Calculated properties

PBE+D3(BJ) gives ordered GaSe0.5S0.5 (P6_3mc) (+2% uniaxial strain along [1-100]) (remark: doubtful) a static dielectric constant of 9.7.
PBE predicts that ordered Al0.75In0.25P (Amm2) has a static dielectric constant of 11.2.
PBEsol predicts that zinc-blende tin carbide (F-43m) (remark: doubtful) has a static dielectric constant of 14.0.
PBEsol predicts that ordered In0.5Al0.5N (P3m1) (+1% uniaxial strain along [0001], other dimensions held) (remark: doubtful) has a static dielectric constant of 11.2.
PBE+D3(BJ) gives ZrPCl (P3m1) a static dielectric constant of 21.6.
PBEsol predicts that K2NaGaAs2 (Ibam) (-1% biaxial strain in the (001) plane) (remark: doubtful) has a static dielectric constant of 13.5.
PBEsol predicts that Sc2InAlN4 (R-3m) (-2% uniaxial strain along [0001]) has a static dielectric constant of 34.7.
PBEsol predicts that Al2ScN3 (P3m1) (+4.5% uniaxial strain along [1-100], other dimensions held) has a static dielectric constant of 11.5.
PBEsol gives Y2Ti2O5S2 (YTOS) (I4/mmm) (at 12 GPa) (remark: doubtful) a static dielectric constant of 23.4.
PBE+D3(BJ) gives orthorhombic SiS2 (Ibam) (+2.4% biaxial strain in the (001) plane) a static dielectric constant of 5.2.
PBEsol predicts that MgLa2TiO6 (R-3) has a static dielectric constant of 54.9. When MgLa2TiO6 (complex perovskite, P21/c) is measured, the static permittivity is 27.6 (at microwave frequency).
PBEsol gives Li2AgCl3 (Immm) (+0.8% biaxial strain in the (100) plane) a static dielectric constant of 21.8.
PBEsol gives cubic double perovskite strontium gallium tantalate a static dielectric constant of 35.0. As measured, Sr2GaTaO6 (complex perovskite) has a static permittivity of 27 (at microwave frequency).
PBEsol predicts that ordered Mg0.5Zn0.5O (P3m1) (+2% biaxial strain in the (0001) plane) has a static dielectric constant of 8.1.
PBEsol predicts that cotunnite-type titanium dioxide has a static dielectric constant of 35.9. Measurements on TiO2 (phase not stated) find a static permittivity of 90 (ceramic, at 1 MHz).
PBEsol gives Na2H6SeSO10 (P1) a static dielectric constant of 5.7.
PBE+U gives Mg2CdZnO4 (P3m1) (remark: doubtful) a static dielectric constant of 8.3.
PBEsol predicts that ordered Ga0.5Al0.5N (P3m1) (+2% biaxial strain in the (11-20) plane, other dimensions held) has a static dielectric constant of 10.0.
r2SCAN predicts that α-Ga2O3 (R-3c) (+2.4% biaxial strain in the (0001) plane, other dimensions held) has a static dielectric constant of 17.0. When Ga2O3 (alpha, corundum, R-3c) is measured, the static permittivity is 12.14 (film, in the basal plane, 300 K, infrared ellipsometry with LST relation).
PBE gives ordered Ge0.5Si0.5O2 (Cmmm) (+0.5% biaxial strain in the (100) plane) a static dielectric constant of 13.9.
PBEsol gives CdSO4 (cadmium sulphate) (Cmcm) (on the lattice of CaSO4) a static dielectric constant of 11.1.
PBE gives rutile hafnia (+2.4% biaxial strain in the (001) plane) a static dielectric constant of 34.1. Measurements on HfO2 (phase not stated) find a static permittivity of 25 (gate dielectric).
PBE+D3(BJ) gives WMoS2Se2 (P-6m2) (-3% biaxial strain in the (0001) plane) a static dielectric constant of 13.5.
PBE+D3(BJ) predicts that w-boron nitride (P6_3mc) (+1.5% uniaxial strain along [0001], other dimensions held) has a static dielectric constant of 6.9. As measured, unstrained BN (hexagonal, P63/mmc) has a static permittivity of 4.15 (ceramic, 298 K, hot-pressed, 100 Hz to 100 MHz).